DFT results

With r2SCAN, we obtain for rhombohedral GdRbO2 (R-3m) a heat of formation of -2.61 eV/atom. With HSE03, we obtain for trigonal Ti2MoAlC2 (P3m1) a computed bandgap of 0.00 eV. With HSE06, we obtain for rhombohedral In2Te3 (indium sesquitelluride) (R-3c) a computed bandgap of 0.00 eV. When In2Te3 (α, F-43m) is measured, the band gap is 1.2 eV (0 K). Calculations on orthorhombic MgVO3 (Cmcm) (+1.6% biaxial strain in the (100) plane) with HISS yield a computed bandgap of 5.35 eV. Calculations on InSnSb (P63mc) (-2.4% uniaxial strain along [0001]) with HSEsol+SOC yield a mean atomic volume of 28.2 Å³/atom. With PET-OMat-S (machine-learned potential), we obtain for trigonal MgPd3Ag2 (P-3m1) an elastic stiffness coefficient c44 of 29.03 GPa, a VRH Poisson's ratio of 0.379, a longitudinal wave velocity of the polycrystalline aggregate of 4.063 km s⁻¹, a transverse acoustic velocity vT in polycrystalline form of 1.794 km s⁻¹ and a Debye temperature from elastic constants of 237.5 K. Calculations on cubic BaLa3Pd (Pm-3m) (on the lattice of BaSr3Pd) with HSE06 yield a N(E) within ~0.2 eV of EF of 1.977 states/eV per atom. Calculations on SiTe2 (Ibam) with r2SCAN+D4 yield a computed bandgap of 0.46 eV. With LAK, we obtain for L12 Ni3Pd (Pm-3m) a total magnetic moment per atom of 0.74 μB per atom. Experiment gives Ni0.75Pd0.25 (alloy, Fm-3m) a saturation moment per atom of 0.59 μB. Calculations on AgCuGa2Te2S2 (C2) with HSE06 yield a mean atomic volume of 24.3 Å³/atom. Calculations on tetragonal Ca2Zn3S4Se (I-4m2) with PBE0 (remark: without LO-TO splitting) yield an ω_max(Γ) of 353 cm⁻¹. With rVV10, we obtain for orthorhombic SnCdSeTe (Pmc21) a density of 6.103 g/cc, a mean nearest-neighbour (NN) spacing of 2.888 angstrom, an a-axis length of 4.455 angstrom, a cell parameter along the b axis of 4.484 angstrom, a c-axis lattice parameter of 11.93 angstrom and a mean distance d_avg of the 3 nearest atoms from the Cd site of 2.868 angstrom. Calculations on cubic ordered Sr0.25Ca0.75O (Pm-3m) (+3% biaxial strain in the (001) plane) with r2SCAN yield a mean atomic volume of 15.4 Å³/atom. Calculations on tetragonal Cd2GeS4 (I-42m) with PBEsol (remark: without LO-TO splitting) yield an ω_max(Γ) of 376 cm⁻¹. With LDA, we obtain for orthorhombic NbAl (Cmcm) a N(E) within ~0.2 eV of EF of 0.336 states/eV per atom and an average electron speed at the Fermi level of 4.605 10⁵ m/s. With r2SCAN+SOC, we obtain for orthorhombic TiRh5 (Cmmm) a N(E) within ~0.2 eV of EF of 1.021 states/eV per atom. With SOGGA11, we obtain for tetragonal LiAg2SbS4 (I-4) a computed minimum direct band gap of 1.291 eV. With HISS, we obtain for tetragonal GeS2 (germanium disulphide) (I-42d) a lowest zone-centre optic mode frequency (negative when imaginary) of 103.4 cm⁻¹. Calculations on orthorhombic Ag2SnSe3 (Imm2) with PBEsol (remark: without LO-TO splitting) yield an ω_max(Γ) of 232 cm⁻¹. With WC, we obtain for cubic YNbO4 (yttrium orthoniobate) (F-43m) a heat of formation of -2.99 eV/atom. Calculations on Mg6S3OSe2 (P1) with r2SCAN yield a computed bandgap of 2.82 eV. Calculations on Ba2ScAsO6 (Fm-3m) with r2SCAN50 yield a computed bandgap of 8.30 eV. Calculations on trigonal ordered Mg0.75Zn0.25O (P3m1) (+2% uniaxial strain along [0001]) with r2SCAN yield a mean lateral strain ε_lat of -0.508 %. Calculations on trigonal CPb3 (P3m1) with PBEsol yield a N(E) within ~0.4 eV of EF of 0.398 states/eV per atom. Calculations on Au6CdAg (Cmmm) with PET-MAD-S 1.6 (machine-learned potential) (remark: without LO-TO splitting) yield an ω_max(Γ) of 142 cm⁻¹. With SevenNet-l3i5 (machine-learned potential), we obtain for tetragonal BaPdPbSi2 (I4mm) (on the lattice of BaPdGeSi2) a lowest zone-centre optic mode frequency (negative when imaginary) of 49.55 cm⁻¹. Calculations on monoclinic MoAs2 (molybdenum diarsenide) (C2/m) (+1.6% biaxial strain in the (001) plane, other dimensions held) with PBEsol yield a N(E) within ~0.2 eV of EF of 0.387 states/eV per atom, a strain energy per atom of 9.212 meV atom⁻¹ and a mean biaxial stress (tension positive) of 5.299 GPa. Calculations on monoclinic Mg3CdSSeTe2 (Cm) (at 2 GPa) with r2SCAN yield a lowest zone-centre optic mode frequency (negative when imaginary) of 53.87 cm⁻¹, an ε∞ (isotropic average) of 5.053 and a directionally averaged long-wavelength refractive index of 2.248. With r2SCAN, we obtain for orthorhombic TaV5Pd4 (Cmmm) a computed bandgap of 0.00 eV. Calculations on tetragonal Ti4IrAu (P4/mmm) with HSE06 (remark: without LO-TO splitting) yield an ω_max(Γ) of 364 cm⁻¹. Calculations on monoclinic SnZr3SeTe7 (Pm) with HSE06+D3(BJ) yield a mean atomic volume of 28.3 Å³/atom. With PBEsol, we obtain for orthorhombic ordered CdS0.25Te0.75 (Pmn21) a max. Γ phonon freq. (computed cell) of 261.5 cm⁻¹ and a hole conductivity effective mass (directional harmonic mean) of 0.200 m0.